Computed values

Calculations on antifluorite Mg2Pb (+3% uniaxial strain along [001], other dimensions held) with PW91 yield a theoretical band gap of 0.0 eV.
With PET-MAD-S 1.6 (machine-learned potential), we obtain for HfSiS (space group P4/nmm) a lowest optical phonon at the zone centre (negative if imaginary) of 102.5 cm⁻¹.
Calculations on SiTe6Ti2 (space group C2/m) (+2% biaxial strain in the (001) plane) with rev-vdW-DF2 (remark: doubtful) yield an energy relative to the unstrained cell of 6.465 meV/atom.
With revTPSS, we obtain for ordered Sc0.5Al0.5N (space group Cm) (remark: doubtful: it includes the strain energy of another functional's geometry) a formation energy of -1.5 eV/atom.
With PBE+U, we obtain for F5FeKPt (space group Imma) a lattice constant a of 6.432 Å, a lattice constant b of 7.438 Å and a lattice constant c of 10.85 Å.
With revPBE, we obtain for CdIn8Ni (space group C222) a volume of 26 Å³/atom.
With r2SCAN+D3(BJ), we obtain for BiF3 (space group Pnma) (remark: doubtful: it includes the strain energy of another functional's geometry) a formation energy of -2.7 eV/atom. Measurements on it find a formation enthalpy of -899.6 kJ/mol (solution calorimetry).
Calculations on ordered CdS0.5Se0.5 (space group R3m) with DFT-PBEsol yield a lowest optical phonon at the zone centre (negative if imaginary) of 27.68 cm⁻¹.
Calculations on wolframite NiO4W (-1.2% uniaxial strain along [001]) with hybrid DFT (HSE06) yield a theoretical band gap of 3.4 eV. In the lab, unstrained NiO4W (wolframite, P2/c) shows a band gap of 2.97 eV.
With DFT-PBE, we obtain for AgCl6Cs2Sb (space group P4/mmm) a volume of 33 Å³/atom. Measurements on AgCl6Cs2Sb (Fm-3m) find a volume of 30.32 Å³/atom (213 K, diffraction).
With DFT-PBE, we obtain for CuH2NaS2 (space group Pccm) (-1% biaxial strain in the (010) plane) (remark: doubtful) a hole mass (harmonic mean over directions) of 1.436 m_e.
Calculations on Al2GaSb3 (space group Cmcm) with DFT-PBE yield a density of states within about 0.4 eV of the Fermi level of 0.562 states/eV per atom.
With DFT-PBEsol, we obtain for P2V (space group C2/m) (on the lattice of WP2) a mean distance to the nearest neighbour of 2.410 Å and a mean distance from the V site to its 11 nearest neighbours of 2.652 Å.
Calculations on PtNi5Al2 (space group R-3m) with DFT (LDA) (remark: doubtful: it includes the strain energy of another functional's geometry) yield a formation energy of -0.4 eV/atom.
With DFT (LDA), we obtain for BiCl6K3 (space group Fm-3m) a volume of 33 Å³/atom.
With DFT-PBE, we obtain for S2Se2TaW (space group P3m1) a density of states within about 0.4 eV of the Fermi level of 0.332 states/eV per atom.